C40 NbGe2: calculated and measured properties

### Band gap
| source | value | notes |
|---|---|---|
| PW91 | 0.00 eV | calculated |
| DFT (PBEsol) | 0.00 eV | calculated |
| WC | 0.00 eV | calculated |
| hybrid DFT (HSE06) | 0.00 eV | calculated |
| PBEsol+DMFT | 0.00 eV | calculated |
| PBE+rVV10L | 0.00 eV | calculated |
| DFT (PBE) | 0.00 eV | calculated |
| DFT (r2SCAN) | 0.00 eV | calculated |
| r2SCAN-L | 0.00 eV | calculated |
| SCAN | 0.00 eV | calculated |
| vdW-DF3-opt1 | 0.00 eV | calculated |
| rSCAN | 0.00 eV | calculated |
| PBEsol+SOC | 0.00 eV | calculated |
| DFT-LDA | 0.00 eV | calculated |
| experiment | 0 eV | a metal, no gap |

### Lattice constant c
| source | value | notes |
|---|---|---|
| DFT (PBEsol) | 6.753 Å | calculated |
| DFT (PBE) | 6.822 Å | calculated |
| DFT (r2SCAN) | 6.772 Å | calculated |
| experiment | 6.787 Å | single crystal, single-crystal X-ray diffraction |
| experiment | 6.781 Å | CrSi2 type |

### Formation energy
| source | value | notes |
|---|---|---|
| MACE-MPA-0 (machine-learned potential) | -0.367 eV/atom | calculated |
| PET-MAD-S 1.6 (machine-learned potential) | -0.33 eV/atom | calculated |
| DFT (PBEsol) | -0.46 eV/atom | calculated |
| DFT (PBE) | -0.362 eV/atom | calculated |
| r2SCAN+rVV10 | -0.37 eV/atom | calculated |
| DFT (r2SCAN) | -0.333 eV/atom | calculated |
| r2SCAN-L | -0.269 eV/atom | calculated |
| the RPA on formation and cohesion (on r2SCAN's orbitals) | -0.36 eV/atom | calculated |
| revTPSS | -0.523 eV/atom | calculated |
| experiment | -20.8 kcal/mol, or -0.301 eV/atom | formation enthalpy, 298 K |

### Resistivity at 300 K
| source | value | notes |
|---|---|---|
| DFT (r2SCAN) | 57 μΩ cm | calculated |
| experiment | 67 μΩ cm | hexagonal |
| experiment | 53.4 μΩ cm | - |

### Melting point
| source | value | notes |
|---|---|---|
| PET-MAD, by thermodynamic integration, by a universal potential | 1752 K | calculated |
| experiment | 1680 °C, or 1953 K | congruent, thermal analysis |
| experiment | 1670 °C, or 1943 K | congruent |

### Lattice constant a
| source | value | notes |
|---|---|---|
| DFT (PBE) | 5.003 Å | calculated |
| DFT (r2SCAN) | 4.976 Å | calculated |
| DFT (PBEsol) | 4.938 Å | calculated |
| experiment | 4.967 Å | CrSi2 type |
| experiment | 4.943 Å | CrSi2 type |
| experiment | 4.966 Å | CrSi2 type |

### Lattice thermal conductivity at 300 K
| source | value | notes |
|---|---|---|
| DFT (r2SCAN) | 10 W/(m K) | calculated |
| experiment | 0.31 W/(cm K), or 31 W/(m K) | thermal conductivity |

### Electron-phonon coupling
| source | value | notes |
|---|---|---|
| linear response in r2SCAN | 0.7 | calculated |
| linear response in PBEsol | 0.6 | calculated |
| DFT (r2SCAN) | 0.7 | calculated |
| experiment | 0.51 | by McMillan's formula from the critical temperature, from the heat capacity, on a single crystal |

### Density
| source | value | notes |
|---|---|---|
| DFT (PBE) | 8.017 g/cm³ | calculated |
| DFT (r2SCAN) | 8.15 g/cm³ | calculated |
| r2SCAN+rVV10 | 8.22 g/cm³ | calculated |
| r2SCAN-L | 8.1 g/cm³ | calculated |
| revTPSS | 8.32 g/cm³ | calculated |
| DFT (PBEsol) | 8.31 g/cm³ | calculated |
| experiment | 8.2 g/cm³ | CrSi2 type, x-ray density |
| experiment | 8.295 g/cm³ | CrSi2 type, X-ray density |

### Superconducting temperature
| source | value | notes |
|---|---|---|
| isotropic Eliashberg theory in PBEsol | 3.6 K | calculated |
| isotropic Eliashberg theory in r2SCAN | 5.8 K | calculated |
| r2SCAN, by McMillan's formula | 6.1 K | calculated |
| r2SCAN, by Allen and Dynes formula | 6.3 K | calculated |
| anisotropic Eliashberg theory in r2SCAN | 5.8 K | calculated |
| DFT (r2SCAN) | 5.8 K | calculated |
| anisotropic Eliashberg theory in PBEsol | 3.6 K | calculated |
| experiment | 2 K | roughly, by heat capacity, on a single crystal |